Calculated properties

Al6InP6As (R3m); PET-MAD-S 1.6 (machine-learned potential) (remark: without LO-TO splitting); top optical phonon: 476 cm-1
ordered In0.25Al0.75Sb (P-43m), at 3 GPa; r2SCAN (remark: without LO-TO splitting); top optical phonon: 344 cm-1
molybdenum trisulphide (MoS3) (Imma), -2% biaxial strain in the (001) plane; r2SCAN (remark: without LO-TO splitting); top optical phonon: 464 cm-1
In2GeO (I-42d); HSE06 (remark: without LO-TO splitting); top optical phonon: 328 cm-1
ordered Hg0.5Cd0.5C2N2S2 (I-4); r2SCAN (remark: without LO-TO splitting); top optical phonon: 2202 cm-1; vs lab value: highest zone-centre phonon = 2120 cm⁻¹ (FTIR absorption)
NaMgBN2 (I-4m2); SevenNet-0 (machine-learned potential) (remark: without LO-TO splitting); top optical phonon: 1684 cm-1
GaAlB2Sb4 (Pmm2), +3% biaxial strain in the (001) plane, other dimensions held; optPBE-vdW (remark: without LO-TO splitting); top optical phonon: 462 cm-1
La2GaAl2Ge (P-6m2); PBEsol (remark: without LO-TO splitting); top optical phonon: 348 cm-1
FeSi-type rhenium monosilicide; LDA (remark: without LO-TO splitting); top optical phonon: 453 cm-1
RbNaLi2Se2 (P4mm); PBEsol (remark: without LO-TO splitting); top optical phonon: 392 cm-1
MgCuAgSiTe4 (I-4); PBEsol (remark: without LO-TO splitting); top optical phonon: 346 cm-1
Ag2SeI4 (I4/m); GFN1-xTB (tight binding) (remark: without LO-TO splitting); top optical phonon: 178 cm-1